{"formula": "Ti₂In", "sg": "Cmcm", "case": "-2.25% (001) biaxial strain, out-of-plane dimension fixed", "xc": "r²SCAN+SOC", "density of states N(E) averaged over approximately E_F ± 0.2 eV [states/eV per atom]": 0.798, "total energy per atom referenced to zero strain [meV atom⁻¹]": 17.40, "average in-plane stress (tensile positive) [GPa]": -7.223}
{"formula": "AgLa", "sg": "Pm-3m", "xc": "DFT-LDA", "density of states N(E) averaged over approximately E_F ± 0.2 eV [states/eV per atom]": 1.064, "average v_F [10⁵ m/s]": 4.753}
{"formula": "V₄NiGaC₂", "sg": "P-6m2", "xc": "MS1", "density of states N(E) averaged over approximately E_F ± 0.2 eV [states/eV per atom]": 0.525}
{"formula": "Fe3Ge", "sg": "Pm-3n", "xc": "DFT (PBEsol)", "density of states N(E) averaged over approximately E_F ± 0.2 eV [states/eV per atom]": 0.753, "spin polarization P close to the Fermi level [%]": -14.64, "maximum local spin moment [μ_B]": 2.289, "experiment": "Fe3Ge (Pm-3m): ordered moment = 2.2 μB (for Fe, by magnetisation measurements)"}
{"formula": "Fr2WOCl5", "sg": "I4mm", "xc": "TASK", "density of states N(E) averaged over approximately E_F ± 0.2 eV [states/eV per atom]": 0.551}
{"formula": "In₃NAs₂", "sg": "P3m1", "case": "biaxially strained by +1% in the (10-10) plane", "xc": "SCAN", "density of states N(E) averaged over approximately E_F ± 0.2 eV [states/eV per atom]": 0.115}
{"formula": "LaNiGe", "sg": "I4₁md", "xc": "vdW-DF-cx", "density of states N(E) averaged over approximately E_F ± 0.2 eV [states/eV per atom]": 0.774}
{"formula": "BaPtAs2", "sg": "Cmcm", "xc": "MVS", "density of states N(E) averaged over approximately E_F ± 0.2 eV [states/eV per atom]": 0.307}
{"formula": "WZrTi2N4", "sg": "Pmm2", "xc": "r2SCAN meta-GGA", "density of states N(E) averaged over approximately E_F ± 0.2 eV [states/eV per atom]": 0.463}
{"formula": "GaZn₅", "sg": "P-3m1", "xc": "DFT (PBEsol)", "density of states N(E) averaged over approximately E_F ± 0.2 eV [states/eV per atom]": 0.263, "direction-averaged ω_p [eV]": 10.92, "Drude plasma frequency for light polarized in the basal plane [eV]": 11.42, "Drude plasma frequency for light polarized along c [eV]": 9.843, "ρ × λ (directional average) [10⁻¹⁶ Ω m²]": 6.330, "product of resistivity and electron mean free path in the ab plane [10⁻¹⁶ Ω m²]": 5.870}
{"formula": "Mg2SiGe2", "sg": "Cm", "xc": "BLYP", "density of states N(E) averaged over approximately E_F ± 0.2 eV [states/eV per atom]": 0.258}
{"formula": "A7 Sb", "case": "under +3.38% shear between [1-100] and [0001]", "xc": "r2SCAN meta-GGA", "density of states N(E) averaged over approximately E_F ± 0.2 eV [states/eV per atom]": 0.056, "total energy per atom referenced to zero strain [meV atom⁻¹]": 3.186, "stress in shear [GPa]": 0.916}
{"formula": "MoRu", "sg": "Pmma", "case": "fixed MoPt cell", "xc": "MS-PBEl", "density of states N(E) averaged over approximately E_F ± 0.2 eV [states/eV per atom]": 1.316}
{"formula": "Au₅Cu", "sg": "P4/mmm", "xc": "DFT (PBEsol)", "density of states N(E) averaged over approximately E_F ± 0.2 eV [states/eV per atom]": 0.269}
{"formula": "Ga₂Al₂PSb₃", "sg": "P3m1", "case": "fixed Ga₂Al₂PAs₃ cell", "xc": "DFT (PBEsol)", "density of states N(E) averaged over approximately E_F ± 0.2 eV [states/eV per atom]": 0.089}
{"formula": "Sc2B", "sg": "P-3m1", "xc": "DFT-LDA", "density of states N(E) averaged over approximately E_F ± 0.2 eV [states/eV per atom]": 1.230, "average v_F [10⁵ m/s]": 1.942}
{"formula": "Ti5Pd", "sg": "Cmmm", "case": "+3% uniaxial strain along [100]", "xc": "DFT-LDA", "density of states N(E) averaged over approximately E_F ± 0.2 eV [states/eV per atom]": 1.540, "total energy per atom referenced to zero strain [meV atom⁻¹]": 3.052, "uniaxial stress (tension positive) [GPa]": 1.884}
{"formula": "V₇Ge", "sg": "Pm-3", "xc": "HSE06 hybrid DFT", "density of states N(E) averaged over approximately E_F ± 0.2 eV [states/eV per atom]": 0.573}
{"formula": "NiIn₂", "sg": "I4/mcm", "case": "fixed IrIn₂ cell", "xc": "DFT-LDA", "density of states N(E) averaged over approximately E_F ± 0.2 eV [states/eV per atom]": 0.478}
{"formula": "Pd₂AgAs", "sg": "Fm-3m", "case": "fixed Pd₂AgSb cell", "xc": "r²SCAN+rVV10", "density of states N(E) averaged over approximately E_F ± 0.2 eV [states/eV per atom]": 0.423, "average v_F [10⁵ m/s]": 6.533}
{"formula": "InBiO₂", "sg": "R-3m", "xc": "DFT-LDA", "density of states N(E) averaged over approximately E_F ± 0.2 eV [states/eV per atom]": 0.148}
{"formula": "Sc₆TaSbO₂", "sg": "Fm-3m", "case": "fixed Sc₆TaNbO₂ cell", "xc": "DFT (PBEsol)", "density of states N(E) averaged over approximately E_F ± 0.2 eV [states/eV per atom]": 1.154}
{"formula": "1T-PtSe₂", "case": "under +1.5% shear between [11-20] and [0001]", "xc": "rVV10", "density of states N(E) averaged over approximately E_F ± 0.2 eV [states/eV per atom]": 0.265, "average v_F [10⁵ m/s]": 3.943, "total energy per atom referenced to zero strain [meV atom⁻¹]": 0.414, "stress in shear [GPa]": 0.403}
{"formula": "PdCuMg2", "sg": "P4/mmm", "xc": "rev-vdW-DF2", "remark": "doubtful", "density of states N(E) averaged over approximately E_F ± 0.2 eV [states/eV per atom]": 0.307, "average v_F [10⁵ m/s]": 9.335}